Computed values

The (001) facet of NaCl-type barium monoxide (16.8 Å film) was studied in PBE, where its E_vac − E_CBM equals 1.00 eV. In the lab, BaO (Fm-3m) shows an electron affinity of 0.57 eV (powder, quoted from Tsou and Hensley).
Within PBEsol, ordered TiSi0.5Ge0.5 (Pmma, #51) is found to have a heat of formation of -0.43 eV atom⁻¹.
The (11-20) surface of CaFCl (P63/mmc) (5.9 Å film) was studied in PBE, where its computed bandgap energy equals 4.83 eV.
The (110) surface of ZnTe (F-43m) (4.4 Å film) was studied in PBE+D3, where its IP equals 5.36 eV. Measurements on it find an ionisation energy of 5.76 eV ((110) face).
A 2D form of Ge3H was studied in r²SCAN+D3(BJ), where its IP equals 4.63 eV.
Within PBE, the (010) surface of Ni2AlAs (Pmc21) (5.6 Å film) is found to have a mean density of states in a window of roughly ±0.2 eV centred on E_F of 0.583 states/eV per atom.
ordered Sc0.25In0.25Al0.125Ga0.375N (C2/m, #12) was studied in PET-MAD-S 1.6 (machine-learned potential), where its G_VRH equals 117.3 GPa, its E_Hill equals 299.9 GPa, its highest Gamma-point phonon wavenumber of the calculated cell equals 667.0 cm-1, its mixing energy relative to ScInAl2N4 and ScInGa2N4 in the Imma structure equals 4.412 meV atom⁻¹, its ν_VRH equals 0.278 and its longitudinal sound velocity v_l (polycrystalline) equals 7.596 km s⁻¹.
Within PBEsol, the (110) facet of CeHfN2 (P4/mmm, #123) (4.8 Å film) is found to have a mean density of states in a window of roughly ±0.2 eV centred on E_F of 1.186 states/eV per atom.
A sheet of Hf2ZrTiS8 (P2/m) (3 layers) was studied in vdW-DF-C09, where its IP equals 6.19 eV.
A 2D form of germanium monoselenide (under +0.75% of biaxial strain in its plane) was studied in LDA, where its IP equals 5.08 eV.
Ti3CN2 (P21/m) was studied in SevenNet-0 (machine-learned potential), where its bulk modulus B equals 285 GPa.
Within PBE, a sheet of Al7GaTe4Se4 (remark: doubtful: it includes the strain energy of another functional's geometry) is found to have a ΔE_mix vs. isostructural 2D Ga2TeSe and 2D Al2TeSe of -8.949 meV atom⁻¹.
A 2D form of tetradymite-type Bi2SeTe2 (R-3m, #166) (1 layer) was studied in MACE-MPA-0+D3(BJ) (machine-learned potential), where its cleavage energy E_cl equals 0.44 J m-2.
Within PBE, Ti2FeCoO6 (R3, #146) is found to have a magnetic moment per atom of 0.70 Bohr magnetons per atom.
Within LDA, a film with its surfaces parallel to the (001) planes of aluminum (about 10 Å thick) is found to have a computed bandgap energy of 0.00 eV.
Within PBE+D3(BJ), hafnium ditelluride (P-3m1, #164) is found to have a heat of formation of -0.82 eV atom⁻¹.